Crystal; Symmetry; System; Functional; Result; measured
WTiO₄; I4̄m2; -; BLYP; D(E) averaged from about 0.4 eV below to about 0.4 eV above EF 0.414 states/eV per atom; -
monoclinic wolframite ScNbO₄; -; gallium atom occupying a scandium lattice site (GaSc), sublattice concentration 1/4; r2SCAN0; "calculated largest Eg near the Fermi energy 6.180 eV; calculated gap between the highest occupied and lowest unoccupied levels 6.180 eV"; undoped ScNbO4 (monoclinic wolframite-type, P2/c): band gap 4.8 eV (powder, UV-vis diffuse reflectance)